Calculated properties

CuBiOTe [P4/nmm] / DFT (PBE) / ΔE<sub>f</sub>: -0.56 eV/atom
CsRbPtCl<sub>6</sub> [F-43m, No. 216] / MACE-MPA-0 (machine-learned potential) / ΔE<sub>f</sub>: -1.38 eV/atom
wurtzite InN / vdW-DF-cx (remark: doubtful: it includes the strain energy of another functional's geometry) / ΔE<sub>f</sub>: -0.14 eV/atom; vs experiment: formation enthalpy -4.8 kcal/mol (298 K)
YAl2Sc4N7 [C2/m] / PET-OMAD-S (machine-learned potential) / ΔE<sub>f</sub>: -1.72 eV/atom
WMoTe<sub>4</sub> [P2<sub>1</sub>/m, No. 11] / SCAN (remark: doubtful: it includes the strain energy of another functional's geometry) / ΔE<sub>f</sub>: -0.13 eV/atom
YSc<sub>5</sub>N<sub>6</sub> [P-3m1, No. 164] / revTPSS / ΔE<sub>f</sub>: -1.95 eV/atom
MgCd<sub>2</sub>ZnS<sub>4</sub> [I-4, No. 82] / DFT (PBEsol) / ΔE<sub>f</sub>: -0.86 eV/atom
Ba2SrTi3O9 [Cmmm] / DFT-LDA (remark: doubtful: it includes the strain energy of another functional's geometry) / ΔE<sub>f</sub>: -3.49 eV/atom
CaGeSi [R3m, No. 160] / MACE-MPA-0 (machine-learned potential) / ΔE<sub>f</sub>: -0.44 eV/atom
GeSb<sub>2</sub>Te<sub>4</sub> [R3m, No. 160], sheet, 1L / SCAN (remark: doubtful: it includes the strain energy of another functional's geometry) / ΔE<sub>f</sub>: -0.06 eV/atom
wurtzite MgO [P6<sub>3</sub>mc, No. 186] / MACE-MPA-0+D3(BJ) (machine-learned potential) / ΔE<sub>f</sub>: -2.84 eV/atom; vs experiment: MgO (Fm-3m): formation enthalpy -601.6 kJ/mol, or -3.118 eV/atom
K3NaTa2Nb2O12 [P-4m2] / DFT (PBE) / ΔE<sub>f</sub>: -2.61 eV/atom
VGe2Sb [R3m] / DFT (PBE) (remark: doubtful: it includes the strain energy of another functional's geometry) / ΔE<sub>f</sub>: 0.22 eV/atom
BiSbSTe<sub>2</sub> [R3m, No. 160], sheet, 1L / PET-OMat-S+D3(BJ) (machine-learned potential) / ΔE<sub>f</sub>: -0.13 eV/atom
Mg<sub>4</sub>SnGeSi<sub>2</sub>N<sub>8</sub> [P1, No. 1] / r²SCAN+D3(BJ)-ATM (remark: doubtful: it includes the strain energy of another functional's geometry) / ΔE<sub>f</sub>: -1.02 eV/atom
BaPb<sub>2</sub>Zr<sub>2</sub>TiO<sub>9</sub> [P3m1, No. 156] / MACE-MPA-0+D3(BJ) (machine-learned potential) / ΔE<sub>f</sub>: -2.86 eV/atom
TiMoWNiGe<sub>8</sub> [Pm, No. 6] / DFT (PBEsol) / ΔE<sub>f</sub>: -0.17 eV/atom
Al4BAs4Sb [Cm] / DFT (PBE) (remark: doubtful: it includes the strain energy of another functional's geometry) / ΔE<sub>f</sub>: -0.22 eV/atom
Sr3HfTaNbO9 [Amm2] / r2SCAN meta-GGA / ΔE<sub>f</sub>: -3.33 eV/atom
NaBiZr2O6 [C2/m] / SevenNet-l3i5 (machine-learned potential) / ΔE<sub>f</sub>: -2.46 eV/atom
PtGeSb<sub>2</sub>Te<sub>5</sub> [P3m1, No. 156] / DFT-LDA / ΔE<sub>f</sub>: -0.12 eV/atom
α-quartz GeO2 [P3121] / r2SCAN meta-GGA / ΔE<sub>f</sub>: -1.76 eV/atom; vs experiment: formation enthalpy -550 kJ/mol (298 K, thermochemical tables)
BaSn [Cmcm, No. 63] / DFT (PBE) / ΔE<sub>f</sub>: -0.71 eV/atom
Ge2SSe [Pmc21], sheet, 1 layer / DFT-LDA / ΔE<sub>f</sub>: -0.19 eV/atom